First-principles data

## tantala [Cmmm, orthorhombic], (010) facet, 13.1 Å film
HSE06@PBE results
calculated lowest direct bandgap: 3.784 eV
lab value: bulk Ta2O5 (Amm2): band gap = 4.0 eV (powder, diffuse reflectance)

## Ga6In6As2PSb9 [P1, triclinic]
PET-MAD-S 1.6+D3(BJ) (machine-learned potential) results
volume: 29.5 A^3/atom

## WMoS4 [Cm, monoclinic], ultrathin sheet, 3 layers
PET-OMat-S+D3(BJ) (machine-learned potential) results
cleavage energy: 0.53 J m⁻²

## WSSe [R3m], sheet, 4 layers
PBE+D3(BJ) results
remark: doubtful
E_vac − E_F: 5.58 eV

## wurtzite copper(I) chloride [P6_3mc, hexagonal], (10-10) facet, 6.4 Å film
DFT-PBEsol results
avg. NN distance r_NN: 2.224 angstrom
distance between the top and bottom atomic planes of the slab: 4.625 angstrom
minimum interatomic distance: 2.217 angstrom

## copper chromium disulfide [R3m, rhombohedral], neutral Cu vacancy, 28-atom cell, from the pure elements
PET-OMat-S (machine-learned potential) results
ΔE_f: -0.03 eV

## CdMgCl4, neutral Cd vacancy in a sheet, 24-atom cell
HSE03 results
electron affinity: 5.47 eV

## zinc oxide [F-43m, cubic], (110) facet, 9.7 Å film
DFT (r2SCAN) results
surface energy per unit area: 1.16 J m⁻²

## ZnHgCd2S4 [P3m1, trigonal]
rSCAN results
enthalpy of formation: -0.70 eV/atom

## L21 InCu2Lu
DFT-PBEsol results
enthalpy of formation: -0.32 eV/atom

## BN [P-6m2], sheet, 2 layers
DFT-PBE results
remark: doubtful
electron affinity: 1.37 eV
lab value: BN (cubic, F-43m): electron affinity = -0.3 eV

## SnSiC2 [P3m1, trigonal], substitutional Ga on the Si site (site 1 of 2), 1 in 8
DFT (LDA) results
remark: doubtful: it includes the strain energy of another functional's geometry
substitutional energy: 1.67 eV